Calculated properties

According to DFT (LDA), ordered ReS0.5Se1.5 (space group P3m1) has a density of states within about 0.4 eV of the Fermi energy of 0.693 states/eV per atom.

According to SevenNet-0 (machine-learned potential), marcasite-type RuAs2 (space group Pnnm) (+1% uniaxial strain along [010]) (remark: without LO-TO splitting) has a highest phonon wavenumber at q = 0 (without LO–TO splitting) of 226 cm-1.

At the PET-OMAD-S (machine-learned potential) level, Zn6Cd2S7Se (space group P3m1) (ε_biax = +1.6% in the (0001) plane) shows an elastic strain energy of 4.247 meV per atom and an average in-plane normal stress (+ tensile, − compressive) of 1.985 GPa.

At the EAM (force field) level, Al7CoTi4 (space group Imm2) shows a modulus of rigidity (Hill average) of 29.21 GPa and a Young's modulus (Voigt–Reuss–Hill average) of 77.24 GPa.

When CuBaF4 (Cmc21) is measured, the volume is 14.46 Å³/atom (diffraction). According to DFT-PBEsol, CuBaF4 (space group Cmc21) has a cell volume per atom of 14 Å^3/atom.

According to MACE-MPA-0 (machine-learned potential), VCoO4 (space group Cmmm) has a B0 of 110 GPa.

At the DFT-PBE level, ordered In0.5Al0.5N (space group P3m1) shows an electron effective mass of 0.13 mₑ.

In experiments on LiNbO3 (R-3c) at ambient pressure, a = 5.138, c = 13.499 Å (diffraction). In experiments on LiNbO3 (R3c) at ambient pressure, the density is 4.65 g/cm³ (congruent composition). At the DFT-PBEsol level, paraelectric LiNbO3 (space group R-3c) (at 4.5 GPa) shows an a of 5.135 Å, a lattice constant c of 13.53 Å, a density ρ of 4.768 g/cm³, a mean NN distance of 1.934 Å, a shortest bond length from O to its first coordination sphere of 1.924 Å and a longest center-to-vertex distance in the O coordination polyhedron of 1.970 Å.

Measurements on AlF3 (R-3c) find a density of 3.07 g/cm³ (288 to 298 K) and a = 4.931, c = 12.446 Å (powder X-ray diffraction). According to DFT-PBEsol, α-AlF3 (space group R-3c) has a density ρ of 3.116 g/cm³, a mean NN distance of 1.810 Å, an a of 4.976 Å, a lattice constant c of 12.52 Å and an Al-site bond length averaged over the 6 nearest neighbours of 1.810 Å.

According to MS2, Pb2SnGeF8 (space group P4mm) has a calculated band gap of 3.4 eV.

At the DFT-PBEsol level, PbCo3MnGe3 (space group R3) (lattice parameters set to MnCo3PbSi3 values) shows a density of states within about 0.2 eV of the Fermi energy of 0.628 states/eV per atom, a spin polarization near the Fermi level of -58.97 % and a highest spin moment of any atom of 1.593 μB.

According to MACE-MPA-0 (machine-learned potential), AuInS2 (space group P3m1) has a B0 of 32 GPa.

In the lab, unstrained BP (F-43m) shows a volume of 11.77 Å³/atom (diffraction). At the DFT-PBEsol level, zinc-blende BP (space group F-43m) (-1% uniaxial strain along [111]) shows a cell volume per atom of 11 Å^3/atom.

According to DFT-PBE, Hg4S2SeTe (space group P3m1) (lattice parameters set to Cd4S2SeTe values) (remark: without LO-TO splitting) has a highest phonon wavenumber at q = 0 (without LO–TO splitting) of 256 cm-1.

According to DFT-PBEsol, ordered InP0.6Sb0.4 (space group Cm) (ε_biax = +1.2% in the (001) plane) has an elastic strain energy of 2.211 meV per atom and an average in-plane normal stress (+ tensile, − compressive) of 1.027 GPa.

According to DFT-PBEsol, TaWAs2 (space group Pmm2) (-1.5% uniaxial strain along [001], other dimensions held) has a mean NN distance of 2.557 Å, a shortest bond length from Ta to its first coordination sphere of 2.571 Å and a longest center-to-vertex distance in the Ta coordination polyhedron of 2.573 Å.

According to rev-vdW-DF2, NiWS3Se (space group P3m1) (at 3 GPa) has a calculated band gap of 0.0 eV.

As measured, GaAs (F-43m) has a formation enthalpy of -17.7 kcal/mol (298 K). At the DFT-r2SCAN level, wurtzite GaAs (space group P63mc) (remark: doubtful: it includes the strain energy of another functional's geometry) shows an enthalpy of formation of -0.4 eV atom⁻¹.

According to DFT (LDA), cubic antiperovskite Ba3NSb (space group Pm-3m) has a min. optical phonon freq. at Γ (imag. as negative) of -196.1 cm-1.

According to DFT-PBE, YV8Ni4 (space group I4/mmm) has an a of 8.585 Å and a lattice constant c of 4.899 Å.

At the DFT-PBEsol level, Hf2SrBaO6 (space group P4/mmm) (+2% axial strain along [110] at fixed cross-section) shows an electron effective mass of 0.46 mₑ.

At the DFT-PBEsol level, SnLi8O6 (space group R-3) shows a calculated smallest direct gap of 4.095 eV.

At the DFT (LDA) level, alpha-MgCl2 (remark: doubtful: it includes the strain energy of another functional's geometry) shows an energy relative to the 1T phase of -0.060 meV per atom.

According to DFT-r2SCAN, ordered Cd0.75Hg0.25S (space group P3m1) has a hole effective mass (harmonic mean over directions) of 0.303 mₑ.